Crystal; Space group; Case; Theory; Remark; Result; expt.
CsSn2AsBr2; P-6m2, no. 187; -; GGA-PBE; -; enthalpy of formation -0.7 eV per atom; -
SnGeSi2S8; P3, no. 143; -; r²SCAN; -; electron effective mass m* 0.33 mₑ; -
CsKClI; R3m, no. 160; under +1.12% shear between [1-100] and [0001]; HSE06@PBE; -; computed minimum direct band gap 4.707 eV; -
SnGeSiN4; Pm, no. 6; ε_[100] = +1%, uniaxial; HSE06@PBE; -; computed band gap Eg 3.0 eV; -
Cd2In2O5; P63/mmc, no. 194; lattice fixed to that of Zn2In2O5; GGA-PBE; -; electron effective mass m* 0.12 mₑ; -
2H-WSe2; P63/mmc, no. 194; ε_[0001] = -3.6%, uniaxial; MACE-MPA-0+D3(BJ) (machine-learned potential); without LO-TO splitting; highest optical phonon frequency at Γ 294 cm^-1; unstrained WSe2 (P63/mmc): highest zone-centre phonon 310 cm⁻¹ (resonant Raman scattering)
LiLaAg2; P4/mmm; -; PET-OMAD-S (machine-learned potential); without LO-TO splitting; highest optical phonon frequency at Γ 219 cm^-1; -
GdGa2AlO6; R3; -; MACE-MPA-0 (machine-learned potential); -; compression modulus 164 GPa; -
Pb2TiRuO6; I4/m, no. 87; -; SevenNet-l3i5 (machine-learned potential); -; enthalpy of formation -1.6 eV per atom; -
ordered Zr0.125Ti0.875Si; Pmmm, no. 47; -; GGA-PBEsol; -; enthalpy of formation -0.6 eV per atom; -
ordered Cd0.5Hg0.5S; R3m, no. 160; lattice fixed to that of MgHgS2; PBE0@PBE; -; computed band gap Eg 1.8 eV; -
L10 NiFe; -; ε_[100] = +1%, uniaxial; GGA-PBEsol; -; "c-axis lattice parameter 3.515 Å; density ρ 8.796 g/cm3; nearest-neighbor distance averaged over all atoms 2.469 Å; shortest Ni–neighbor distance in the first coordination shell 2.469 Å; maximum distance from Ni to its first-shell neighbors 2.492 Å"; "unstrained NiFe (tetrataenite, P4/mmm): density 8.275 g/cm³ (calculated from cell); unstrained NiFe (tetrataenite, tetraauricupride type, P4/mmm): a = 2.533, c = 3.582 Å (primitive tetragonal cell, Z=1)"
TiAsCl; P3m1, no. 156; (0001) biaxial strain, ε∥ = +1%, ε⊥ = 0; LDA; -; lowest ω_opt(Γ) (< 0 if imaginary) 150.2 cm^-1; -
ScZnAlO4; R3m; -3% biaxial strain in the (0001) plane; GGA-PBE; -; computed band gap Eg 3.3 eV; -
Ta2S5; Pbam, no. 55; -; PET-MAD-S 1.6 (machine-learned potential); without LO-TO splitting; highest optical phonon frequency at Γ 499 cm^-1; -
Ca2ZrTiO6; I4/m; -; GGA-PBE; -; V/N 13 Å³/atom; -
ordered Cd0.25Zn0.75Se; P-43m, no. 215; +1.6% equibiaxial strain in (001); AM05; -; computed band gap Eg 1.1 eV; Cd0.25Zn0.75Se (alloy, F-43m): band gap 2.46 eV (film, 15 K, photoluminescence)
A15 Mo3Ga; Pm-3n, no. 223; (110) biaxial strain, ε∥ = +2.4%, ε⊥ = 0; GGA-PBEsol; -; "DOS near EF (about ±0.2 eV) 0.484 states/eV per atom; E(ε) − E(0) 27.82 meV per atom; average in-plane normal stress (+ tensile, − compressive) 12.25 GPa"; -
Al4NP2As; R3m, no. 160; -; GFN1-xTB (tight binding); without LO-TO splitting; highest optical phonon frequency at Γ 518 cm^-1; -
PtV; P4/mmm; on the lattice of PtMn; optB86b-vdW; -; computed band gap Eg 0.0 eV; -
EuGaAl3; I-4m2, no. 119; +1% equibiaxial strain in (001); GGA-PBEsol; -; "largest local magnetic moment (spin contribution) 6.543 μ_B; E(ε) − E(0) 1.070 meV per atom; average in-plane normal stress (+ tensile, − compressive) 0.900 GPa"; -
rock-salt GaTe; Fm-3m; -; rev-vdW-DF2; -; "DOS near EF (about ±0.2 eV) 0.412 states/eV per atom; average Fermi velocity 11.09 10⁵ m/s"; -
KBa4Bi3O; I4/mcm, no. 140; lattice fixed to that of KBa4Sb3O; r2SCAN+D3(BJ)-ATM; -; "elastic stiffness constant C33 53.01 GPa; elastic stiffness constant C44 21.36 GPa; ν (Hill average) 0.249; longitudinal acoustic velocity (polycrystalline average) 3.055 km/s; polycrystalline shear wave velocity 1.766 km/s; θD from elastic constants 176.7 K"; -
BaPt5; P6/mmm; -1.5% biaxial strain in the (0001) plane; r²SCAN; -; strain along the (0001) plane normal 1.242 %; -